Calculated properties

When BiSb3Se6 [P21/m] is calculated with DD-r²SCANH with spin-orbit coupling, the computed E_gap is 1.12 eV.

When MgPt5As [P4/mmm] is calculated with r2SCAN, the computed E_gap is 0.00 eV.

When KTi4S8 [R-3m] is calculated with r2SCAN, the computed E_gap is 0.00 eV.

We ran G0W0 with spin-orbit coupling on ZnGeAsP [I212121] and found that its computed E_gap is 1.63 eV.

When TeSeO4 [Ima2] is calculated with r²SCANh, the computed E_gap is 4.17 eV.

When Sr3GeO5 [P4/ncc] is calculated with r2SCAN, the computed E_gap is 3.67 eV.

When NiAsO4 [I41md] is calculated with HSE06, the computed E_gap is 1.30 eV.

When LaCuTeS [P21/c] is calculated with r²SCANh, the computed E_gap is 1.15 eV.

We ran G0W0 with spin-orbit coupling on Sb2Se2S [R-3m] and found that its computed E_gap is 0.25 eV. In experiments on Sb2Se2S (alloy, Pnma), the band gap is 1.25 eV (nanostructure, optical absorption).

We ran r²SCAN+rVV10 on Ba3MgSn3 [C2/m] and found that its computed E_gap is 0.00 eV.

When Ti8C4O3 [R-3m] is calculated with r2SCAN, the computed E_gap is 0.00 eV.

We ran r2SCAN on Li3YPt2 [C2/m] and found that its computed E_gap is 0.00 eV.

When MgCl4 [R-3m] is calculated with HSE06, the computed E_gap is 3.49 eV.

We ran G0W0 with spin-orbit coupling on RbBa4Sb3O [I4/mcm] and found that its computed E_gap is 1.94 eV.

We ran DD-r²SCANH with spin-orbit coupling on olivine-type Mg2SiSe4 and found that its computed E_gap is 3.65 eV.

We ran r2SCAN on Sc5Zr5Ga6 [Amm2] and found that its computed E_gap is 0.00 eV.